Q: What does DFT-r2SCAN give for cesium calcium phosphide (CsCaP) (P4/nmm)?
A: The shear modulus (Hill average) is 12.73 GPa, the Young's modulus (Hill average) is 32.44 GPa, the elastic constant C11 is 51.00 GPa, the elastic constant C12 is 8.42 GPa and the elastic constant C13 is 15.45 GPa.

Task: estimate the rVV10 result for C12H8Br2AuN4 (P-1).
Answer: volume 13 Å³/atom

Q: What does mBJ give for ordered Mg0.5Zn0.375Cd0.125Se (C2) (under uniaxial strain of +1.5% in the [001] direction)?
A: The theoretical band gap is 3.2 eV.

Q: What does MVS give for keatite (SiO2) (remark: doubtful)?
A: The hole mass (harmonic mean over directions) is 3.140 m_e.

Task: estimate the DFT-PBEsol result for Ba3Au4In2 (C2/m) (-0.8% uniaxial strain along [010]).
Answer: volume 28 Å³/atom

Q: What does MACE-MPA-0 (machine-learned potential) give for Mg2SrSb2O8 (P-3)?
A: The volume is 18 Å³/atom.

Q: What does MS-B86bl give for manganese iron boride (MnFe3B4) (C2/c) (remark: doubtful: it includes the strain energy of another functional's geometry)?
A: The formation energy is -0.4 eV/atom.

Task: estimate the DFT-r2SCAN result for hafnium niobium carbide (Hf5NbC3) (P31m).
Answer: density of states within about 0.2 eV of the Fermi level 0.729 states/eV per atom

Task: estimate the HSE06+D3 result for C5H10N2O7P2 (P-1) (at p = 4 GPa).
Answer: theoretical band gap 6.3 eV

Q: What does PET-MAD-S 1.6 (machine-learned potential) give for cesium lithium mercury telluride (CsLiHgTe2) (I-4m2) (remark: without LO-TO splitting)?
A: The highest zone-center phonon frequency is 256 cm-1.

Task: estimate the DFT-HSE06 result for gadolinium lithium sulfide (GdLiS2) (R-3m) (remark: doubtful: it includes the strain energy of another functional's geometry).
Answer: formation energy -2.0 eV/atom

Task: estimate the PET-MAD-S 1.6 (machine-learned potential) result for In6N3PAs2 (P3m1) (P3m1 ordering, 17% unlike pairs).
Answer: shear modulus (Hill average) 33.47 GPa, Young's modulus (Hill average) 88.70 GPa, elastic constant C11 129.7 GPa, elastic constant C12 59.52 GPa, elastic constant C13 57.05 GPa and elastic constant C33 156.5 GPa

Task: estimate the evGW@r2SCAN result for PbBi2S4 (R-3m) (-3% biaxial strain in the (0001) plane).
Answer: theoretical smallest direct gap 1.409 eV

Q: What does DFT-PBEsol give for Zr2HfGeS8 (C222)?
A: The formation energy is -1.1 eV/atom.

Q: What does PET-MAD-S 1.6 (machine-learned potential) give for Pb3MgTeS2Se (P1) (at p = 0.5 GPa)?
A: The volume is 27 Å³/atom.

Task: estimate the DFT-HSE06 result for calcium zirconium oxide (Ca4Zr3O10) (I4/mmm).
Answer: density 4.135 g/cm³, mean distance to the nearest neighbour 2.159 Å, lattice constant a 4.103 Å, lattice constant c 28.33 Å and mean distance from the Zr site to its 6 nearest neighbours 2.054 Å

Q: What does DFT-r2SCAN give for intermetallic Ti5Cu3Co2 (P3m1)?
A: The net magnetic moment is 0.3 μB/atom.

Task: estimate the MACE-MPA-0 (machine-learned potential) result for intermetallic Y2Ta2Rh3 (R-3m).
Answer: shear modulus (Hill average) 32.67 GPa, Young's modulus (Hill average) 85.22 GPa, elastic constant C11 173.3 GPa, elastic constant C12 98.86 GPa, elastic constant C13 49.89 GPa and elastic constant C33 56.76 GPa

Q: What does DFT-r2SCAN give for Nb2Pt7 (C2/m)?
A: The density of states within about 0.2 eV of the Fermi level is 0.736 states/eV per atom.

Task: estimate the DFT-PBEsol result for strontium cadmium oxide (SrCd4O5) (C2/m) (keeping the SrCa4O5 lattice).
Answer: mean distance to the nearest neighbour 2.347 Å and mean distance from the Cd site to its 6 nearest neighbours 2.408 Å

Task: estimate the DFT-PBEsol result for intermetallic RuIrCo (P3m1) (at p = 4 GPa).
Answer: change in volume -1.255 %

Task: estimate the DFT-r2SCAN result for Sc10Sb3P5Te2 (Amm2).
Answer: density of states within about 0.4 eV of the Fermi level 0.254 states/eV per atom

Q: What does DFT-r2SCAN give for SrTa2O6 (P4/mmm)?
A: The formation energy is -3.3 eV/atom.

Q: What does DFT-PBEsol give for FeCa2O3Cl (P4/nmm) (biaxial ε∥ = +1%, (001) plane)?
A: The volume is 14 Å³/atom.
Measurements on unstrained FeCa2O3Cl (P4/nmm) find a volume of 14.44 Å³/atom (diffraction).